Simulation summary

MgZn5S4Te2 in Cm, #8, keeping the CdZn5S4Te2 lattice by DFT-r2SCAN => mean NN distance 2.416 angstrom, mean distance between the magnesium site and the 4 closest atoms 2.481 angstrom
PbGe7 in P-4m2, #115 by DFT-r2SCAN (remark: without LO-TO splitting) => top zone-centre optical mode 273 cm-1
1T-TiTe2 in P-3m1, +4.5% shear strain between [1-100] and [11-20] by PBEsol+DMFT => computed energy gap 0.00 eV; vs measured: unstrained TiTe2 (P-3m1): band gap = 0 eV (metallic, no gap)
PbBiO2F in P21/m, #11, +1.5% [001] uniaxial strain, lateral dimensions fixed by DFT-HSE06 => computed smallest direct gap 3.418 eV
MoTaS2Se2 in P-6m2, #187 by rVV10 => electronic DOS in a window of about ±0.2 eV centered on the Fermi energy 0.522 states/eV per atom, VRH shear modulus G 28.22 GPa, Young's modulus (Voigt–Reuss–Hill average) 71.78 GPa, elastic tensor component C11 171.7 GPa, elastic tensor component C12 49.37 GPa, elastic tensor component C13 13.14 GPa
BiSeBr in P21/m, #11 by r2SCAN+D3(BJ) => volume 32.1 Å³/atom
SrMo2Si2C in P4/mmm, #123, [100], [001] shear strain component = +3.6% by DFT-HSE06 => electronic DOS in a window of about ±0.2 eV centered on the Fermi energy 0.275 states/eV per atom, E(ε) − E(0) 6.343 meV/atom, shear stress component 3.462 GPa
Cu2HgSnTe4 in I-42m by MACE-MPA-0 (machine-learned potential) => volume 31.3 Å³/atom
V4Mn2Ir5Ru in I4/mmm, #139 by DFT-PBEsol => magnetization M 0.58 Bohr magnetons per atom
K2SnWO6 in Fm-3m, #225 by PET-MAD-S 1.6 (machine-learned potential) => compression modulus 172 GPa
ZrTiC in Pmmn, #59 by vdW-DF-cx => electronic DOS in a window of about ±0.2 eV centered on the Fermi energy 0.699 states/eV per atom
pyrite-type NiAs2 in Pa-3, #205 by DFT-PBEsol => electronic DOS in a window of about ±0.4 eV centered on the Fermi energy 0.278 states/eV per atom
MgPd2Ga in P4/mmm, #123 by DFT-HSE06 => min. optical phonon freq. at Γ (imag. as negative) 107.0 cm-1
Cs2CdBr in Cmcm, #63 by r2SCAN+SOC => volume 52.5 Å³/atom
MgMnSn in P4/nmm, #129 by DFT-r2SCAN => calculated density 5.215 g/cc, mean NN distance 2.816 angstrom, unit cell dimension a 4.298 angstrom, lattice parameter c 6.826 angstrom, mean distance between the magnesium site and the 9 closest atoms 3.044 angstrom
MgCd4S2Se3 in Imm2, #44, under biaxial strain of +3% in the (001) plane by DFT-HSE06 => computed energy gap 1.91 eV
HfSnO4 in P21/c by PET-OMAD-S (machine-learned potential) (remark: without LO-TO splitting) => top zone-centre optical mode 752 cm-1
CdGeN2 in I-4m2, #119 by DFT-PBEsol => electronic DOS in a window of about ±0.2 eV centered on the Fermi energy 0.102 states/eV per atom
NbAl in Cmmm, #65 by DFT-r2SCAN => compression modulus 154 GPa
Ta2MoZn in P4/mmm, #123 by DFT-HSE06 => min. optical phonon freq. at Γ (imag. as negative) 107.8 cm-1
SnWS2Te2 in P3m1, #156 by rVV10 => E_form -0.20 eV per atom
HfIr3 in Pm-3m by DFT-r2SCAN => unit cell dimension a 3.942 angstrom, calculated density 20.47 g/cc, mean NN distance 2.787 angstrom, minimum first-shell distance around Hf 2.787 angstrom, first-shell Hf bond distance (max.) 2.787 angstrom; vs measured: a = 3.933 Å
CsCu2Cl2I in P21/m, #11 by DFT-r2SCAN => min. optical phonon freq. at Γ (imag. as negative) 27.53 cm-1, mean electronic dielectric constant ε_∞ 3.447, directionally averaged long-wavelength refractive index 1.857
HfNb2TiN2 in Pm by DFT-HSE06 => E_form -1.20 eV per atom